Within r2SCANh, a neutral O vacancy (next to 2 Ni and 1 Te) in NiTeO4 (space group P-1) (36-atom cell) is found to have a calculated widest DOS gap near the Fermi level E$_{F}$ of 2.432 eV, a calculated energy separation between the highest filled and lowest empty states of 2.432 eV, a net magnetic moment of the simulation cell (spin only) of 0.000 μB and a maximum local spin moment of 1.719 μB.

InGa5S6 (space group P3m1) was studied in DD-RSH-CAM, where its calculated widest DOS gap near the Fermi level E$_{F}$ equals 2.487 eV and its calculated energy separation between the highest filled and lowest empty states equals 2.487 eV.

Within hybrid DFT (HSE06), orthorhombic HfZn$_{2}$O$_{4}$ (space group Imma) is found to have a calculated widest DOS gap near the Fermi level E$_{F}$ of 3.927 eV and a calculated energy separation between the highest filled and lowest empty states of 3.927 eV.

Within r2SCAN+D4, a neutral Cl-site vacancy in trigonal InCdRbCl$_{6}$ (space group P312) (27-atom host supercell) is found to have a calculated widest DOS gap near the Fermi level E$_{F}$ of 2.439 eV and a calculated energy separation between the highest filled and lowest empty states of 0.826 eV.

Within mBJ, Ti substituting for Zr in Ba2ZrPdO6 (space group Fm-3m) (1 in 4) is found to have a calculated widest DOS gap near the Fermi level E$_{F}$ of 1.208 eV and a calculated energy separation between the highest filled and lowest empty states of 1.208 eV.

AgNO3 (space group R-3c) was studied in hybrid DFT (HSE06), where its calculated widest DOS gap near the Fermi level E$_{F}$ equals 3.372 eV and its calculated energy separation between the highest filled and lowest empty states equals 3.372 eV.

Within SOGGA11-X, Bi replacing Te in monoclinic Ba$_{6}$S$_{5}$Te (space group C2/m) (1/4 substitution) (remark: doubtful) is found to have a calculated widest DOS gap near the Fermi level E$_{F}$ of 2.464 eV.

orthorhombic SnCs$_{2}$BrI$_{3}$ (space group Immm) was studied in TASK, where its calculated widest DOS gap near the Fermi level E$_{F}$ equals 1.658 eV and its calculated energy separation between the highest filled and lowest empty states equals 1.658 eV.

cubic Fr$_{4}$ClBr$_{3}$ (space group Pm$\bar{3}$m) was studied in hybrid DFT (HSE06), where its calculated widest DOS gap near the Fermi level E$_{F}$ equals 5.009 eV and its calculated energy separation between the highest filled and lowest empty states equals 5.009 eV.

Hf replacing Sc in orthorhombic Bi$_{2}$Co$_{2}$TaSc (space group Pmn2$_{1}$) (1/4 substitution) was studied in GAM, where its calculated widest DOS gap near the Fermi level E$_{F}$ equals 0.903 eV and its calculated energy separation between the highest filled and lowest empty states equals 0.000 eV.

InGa3As2Sb2 (space group Cmm2) was studied in hybrid DFT (HSE06), where its calculated widest DOS gap near the Fermi level E$_{F}$ equals 0.312 eV and its calculated energy separation between the highest filled and lowest empty states equals 0.312 eV.

P replacing As in orthorhombic Ca$_{4}$NAsTe (space group Cmcm) (1/4 substitution) was studied in HSE12, where its calculated widest DOS gap near the Fermi level E$_{F}$ equals 1.801 eV and its calculated energy separation between the highest filled and lowest empty states equals 1.801 eV.

A neutral O vacancy (site 3 of 8) in HfTiSi2O8 (space group Cm) (36-atom cell) was studied in r2SCAN0 (remark: doubtful), where its calculated widest DOS gap near the Fermi level E$_{F}$ equals 2.520 eV.

Within AM05, a neutral O-site vacancy (4-fold site) in monoclinic HgPbBaO$_{2}$Br$_{2}$ (space group Cm) (28-atom host supercell) is found to have a calculated widest DOS gap near the Fermi level E$_{F}$ of 2.380 eV and a calculated energy separation between the highest filled and lowest empty states of 2.380 eV.

chalcopyrite MgSiAs$_{2}$ (space group I$\bar{4}$2d) was studied in DD-r2SCANH, where its calculated widest DOS gap near the Fermi level E$_{F}$ equals 2.074 eV and its calculated energy separation between the highest filled and lowest empty states equals 2.074 eV. When MgSiAs2 (I-42d) is measured, the band gap is 1.83 eV.

Au replacing Ag in monoclinic SnHgAg$_{2}$S$_{2}$Se$_{2}$ (space group C2) (25% Au substitution) was studied in DFT (r2SCAN), where its calculated widest DOS gap near the Fermi level E$_{F}$ equals 0.666 eV and its calculated energy separation between the highest filled and lowest empty states equals 0.666 eV.